First-principles data

[r²SCAN] mercury cobalt manganese oxide HgCoMn4O8 [F-43m, no. 216]: largest atomic spin magnetic moment = 3.880 μB
[AM05] strontium aluminum zirconium oxide SrAl2ZrO6 [P4/mmm, no. 123]: calculated Eg^dir = 2.315 eV
[SCAN] vanadium tin silicide V10Sn3Si3 [P-62m, no. 189]: density of states N(E) averaged over approximately EF ± 0.4 eV = 0.730 states/eV per atom
[DFT-LDA] YPtSb [F-43m]: average volume per atom = 22.6 Å³/atom; vs experimental value: volume = 23.05 Å³/atom (diffraction)
[optB86b-vdW] YHF [F-43m, no. 216], pressurized to 4 GPa: calculated E_gap = 0.00 eV
[SevenNet-0 (machine-learned potential)] hafnium titanium vanadium oxide Hf2TiVO8 [Cm, no. 8], under biaxial strain of -2% in the (100) plane: ΔE vs. the undeformed cell = 7.371 meV/atom, average of the two in-plane principal stresses (tension taken as positive) = -4.449 GPa
[GGA-PBEsol] SnSiO4 [C2/m, no. 12], +2% biaxial (100) strain at constant perpendicular cell length (remark: doubtful): harmonic mean of the directional hole effective masses = 3.384 m₀
[GFN1-xTB (tight binding)] hexagonal boron nitride, under biaxial strain of +0.75% in the (0001) plane: ΔE vs. the undeformed cell = 3.404 meV/atom, average of the two in-plane principal stresses (tension taken as positive) = 7.794 GPa
[DFT-LDA] Sn2Mo2S3Te5 [Pm, no. 6] (remark: doubtful): density of states N(E) averaged over approximately EF ± 0.4 eV = 0.347 states/eV per atom
[GGA-PBE] AuAg intermetallic [P63/mmc, no. 194], cell parameters taken from AuSn: nearest-neighbor distance averaged over all atoms = 2.869 Å, mean distance d_avg of the 6 nearest atoms from the Ag site = 2.911 Å
[GGA-PBEsol] cubic caesium hexafluoroaluminate, +1% strain applied along the [110] axis: wavenumber of the lowest-lying optical phonon at the Brillouin zone centre (negative if imaginary) = -49.30 1/cm, ⟨ε∞⟩ = 2.331, directionally averaged long-wavelength refractive index = 1.527
[HSE06@PBE] α-TeO2 [P41212]: calculated E_gap = 3.99 eV; vs experimental value: optical gap = 3.75 eV (α)
[GGA-PBE] Ca2Cu intermetallic [Pnma, no. 62], +3.6% strain applied along the [100] axis: density of states N(E) averaged over approximately EF ± 0.4 eV = 0.791 states/eV per atom
[PET-OMAD-S (machine-learned potential)] lead zirconium sulfide PbZrS3 [Pnma, no. 62], under biaxial strain of -2.4% in the (010) plane: ΔE vs. the undeformed cell = 5.848 meV/atom, average of the two in-plane principal stresses (tension taken as positive) = -1.834 GPa
[r²SCAN] HfS2 [P42/nmc]: average volume per atom = 20.5 Å³/atom
[MACE-MPA-0 (machine-learned potential)] Ge2ZrTiO6 [I4mm, no. 107] (remark: without LO-TO splitting): highest phonon wavenumber at q = 0 (without LO–TO splitting) = 845 1/cm
[r2SCAN+rVV10] Mo2SeTe3 [Imm2] (remark: doubtful): conduction-band effective mass = 0.55 m₀
[r²SCAN] potassium metaantimonate [R-3, no. 148]: average volume per atom = 15.4 Å³/atom; vs experimental value: volume = 15.11 Å³/atom (diffraction)
[r2SCAN+rVV10] Al2B4N3As3 [Amm2, no. 38], cell parameters taken from Al2B4N3P3: nearest-neighbor distance averaged over all atoms = 1.655 Å, d_avg (As site to first-shell neighbours) = 1.873 Å
[DFT-LDA] InB2PAs2 [P3m1]: formation enthalpy = 0.13 eV atom⁻¹
[LAK] SnGe3Se4 [Pm]: calculated Eg^dir = 1.208 eV
[GGA-PBEsol] Ga2AlP3 [P3m1]: wavenumber of the lowest-lying optical phonon at the Brillouin zone centre (negative if imaginary) = 70.65 1/cm, ⟨ε∞⟩ = 9.836, directionally averaged long-wavelength refractive index = 3.136
[r²SCAN] zinc blende indium monophosphide: average volume per atom = 25.7 Å³/atom; vs experimental value: volume = 25.41 Å³/atom (diffraction)
[MACE-MPA-0 (machine-learned potential)] lead hafnium niobium oxide Pb3HfNb2O9 [Cmmm, no. 65]: wavenumber of the lowest-lying optical phonon at the Brillouin zone centre (negative if imaginary) = -60.10 1/cm